First-principles data

| Formula | Symmetry | Case | Functional | Mean atomic volume [Å3/atom] | observed |
|---|---|---|---|---|---|
| orthorhombic ZrPt5 | Cmmm | - | r2SCAN | 16.0 | - |
| tetragonal Mo5IrAl2 | P-4m2 | - | r2SCAN | 15.0 | - |
| tetragonal MgCu2SiSe4 | I-42m | - | PBEsol | 21.6 | MgCu2SiSe4 (Pmn21): volume 21.98 Å³/atom (293 K, diffraction) |
| tetragonal MoAl3Cu2 | P4/mmm | - | HSE06 | 13.9 | - |
| orthorhombic Hf2CrN3 | Immm | +0.75% (001) biaxial strain | r2SCAN | 11.0 | - |
| orthorhombic Nb2SeS | Pmm2 | - | HSE06 | 16.4 | - |
| orthorhombic SrSnO3 (strontium tin oxide) | Cmcm | -0.8% [100] uniaxial strain | CHGNet 0.3.0+D3(BJ) (machine-learned potential) | 13.4 | unstrained SrSnO3 (Pnma): volume 13.13 Å³/atom (diffraction) |
| tetragonal LaNb2Ru3 | P4/mmm | +0.8% (100) biaxial strain | SevenNet-0 (machine-learned potential) | 18.1 | - |
| Ti3Zn2Ga | Cmmm | - | r2SCAN | 15.3 | - |
| monoclinic Pb4Cd2SeS3Te2 | Cm | - | r2SCAN | 27.5 | - |
| tetragonal Ti4Cr | I4/m | - | CHGNet 0.3.0 (machine-learned potential) | 15.9 | - |
| hexagonal Sc3Si | P63/mmc | - | PET-OMat-S (machine-learned potential) | 19.9 | - |
| tetragonal TiTaZrAl5 | P4/mmm | - | AM05 | 16.5 | - |
| rhombohedral TeSeO6 | R-3 | -1.2% [0001] uniaxial strain | PBEsol | 10.6 | - |
| trigonal Ga3P2N | P3m1 | - | PBEsol | 17.1 | - |
| rhombohedral BaVF6 | R-3m | - | HSE06 | 14.3 | - |
| β-gallium sesquioxide | - | +2.4% (100) biaxial strain | r2SCAN | 10.7 | unstrained Ga2O3 (C2/m): volume 10.44 Å³/atom (273 K, diffraction) |
| hexagonal Li2Ag2SeTe | P-6m2 | - | N12 | 20.5 | - |
| tetragonal AgBSe2 | I-42d | - | r2SCAN | 19.1 | - |
| orthorhombic ZrNbAl2Ga2 | Imm2 | - | PBEsol | 16.0 | - |
| tetragonal CsO4I | I41/amd | - | r2SCAN | 22.1 | CsO4I (Pnma): volume 21.20 Å³/atom (diffraction) |
| cubic K2SiH6 (potassium hexahydridosilicate) | Fm-3m | - | PBEsol | 12.4 | - |
| La4NiPt3Bi4 | P-43m | - | MACE-MPA-0 (machine-learned potential) | 27.3 | - |
| AuGeAs2 | C2/m | +0.75% biaxial strain in the (010) plane | r2SCAN | 20.4 | - |
| SnSi3O8 | Immm | - | PET-OMat-S (machine-learned potential) | 9.2 | - |
| tetragonal ZnSiN2 (zinc silicon nitride) | I-42d | +0.5% (001) biaxial strain | PBEsol | 10.3 | - |
| orthorhombic Hf2TiRh3Ni2B | Amm2 | - | MACE-MPA-0 (machine-learned potential) | 14.0 | - |
| monoclinic Cd3Hg3Se2Te4 | Cm | +2.4% [010] uniaxial strain | PET-MAD-S 1.6 (machine-learned potential) | 33.5 | - |
| tetragonal LaNiIn3 | I-4m2 | - | SevenNet-l3i5 (machine-learned potential) | 24.2 | - |
| trigonal MoSeTe | P3m1 | - | rVV10 | 23.8 | - |
| zinc blende cadmium monosulfide | - | +1% (111) biaxial strain | r2SCAN | 25.7 | unstrained CdS (F-43m): volume 24.81 Å³/atom (diffraction) |
| B33 NiTi | - | - | HSEsol | 13.1 | NiTi (P21/m): volume 13.73 Å³/atom (diffraction) |